Within r2SCAN+rVV10, Mg3BaLi2 (P6/mmm, no. 191) is found to have a density of 2.21 g/cm³, an energy above competing phases of 38 meV/atom, a cohesive energy of 1.85 eV/atom and a states at Fermi level of 0.59 per eV per atom.

A neutral O vacancy defect (Vac_O) in Fe3MnBi4O12 (P1, no. 1) was studied in r²SCAN, where its change of the net moment by a vacancy equals -2 μB.

Within r²SCAN, the (010) surface of CdAsP (Pna21) (remark: may be polar) is found to have a surface energy of 0.64 J/m2.

B in an interstitial position (B_i) in CuGe12Si16P3 (P1, no. 1) was studied in r²SCAN (remark: may include the filling of a band, with the framework broken), where its binding energy of one added B atom equals -1.81 eV.

Within r²SCAN, CsPbIBr2 (P4/mbm) is found to have a bulk modulus of 19 GPa.

A neutral Bi vacancy in Bi4As2S3 (P-3m1) (Bi-rich) was studied in r2SCAN+rVV10, where its formation energy equals 2.27 eV.

AcMgIn2 (Pnma) was studied in r²SCAN, where its magnetic moment equals 0.00 μB/atom.

sulvanite-type VCu3Se4 was studied in HSE, where its magnetic moment equals 0.00 μB/atom.

InRh6Ti5 (P2/m, no. 10) was studied in r2SCAN+rVV10, where its largest atomic moment equals 0.43 μB, its magnetisation equals 0.00 T, its size of the spin polarisation at Fermi level equals 0.00 % and its lead of parallel spins over the best other order equals -5 meV per magnetic atom.

TiO5S (Pnma, no. 62) was studied in r²SCAN, where its formation energy equals -2.22 eV/atom. Measurements on TiO5S (phase not stated) find a formation enthalpy of -1637 kJ/mol (298 K).

Within r²SCAN, Pd5GeBi (P4/mmm) is found to have a density of 11.47 g/cm³, an energy above competing phases of -1 meV/atom, a cohesive energy of 4.18 eV/atom and a states at Fermi level of 0.39 per eV per atom.

Within r2SCAN0, Hf7YO16 (Fm-3m, no. 225) is found to have a volume of 10.9 Å³/atom.

Within r2SCANh, roquesite (InCuS2) is found to have a calculated least direct gap of 1.09 eV, a density of 4.75 g/cm³ and an energy above competing phases of -68 meV/atom. Experiment gives InCuS2 (I-42d) a band gap of 1.6 eV (chalcopyrite, single crystal, optical absorption) and a density of 4.71 g/cm³ (chalcopyrite).

Within r²SCAN, Ru4Co3 (R-3m, no. 166) is found to have a density of 11.01 g/cm³, an energy above competing phases of 188 meV/atom, a cohesive energy of 5.44 eV/atom and a states at Fermi level of 0.88 per eV per atom.

MnCu2Te2(100) surface (F-43m, no. 216) was studied in r²SCAN, where its adsorption energy of H2O by r2SCAN equals -0.68 eV, its adsorption energy of NH3 by r2SCAN equals -1.02 eV and its adsorption energy of H2O less that of NH3 by r2SCAN equals 0.334 eV.

Within r²SCAN, Zn in an interstitial position (Zn_i) in Co10MnB3 (Fm-3m, no. 225) is found to have a binding energy of one added Zn atom of 1.25 eV, a voltage for one added Zn atom of 0.62 V, a volume that one added Zn atom takes up of 2.8 Å³ and a change of the cell's net moment with one Zn atom added of -2.85 μB.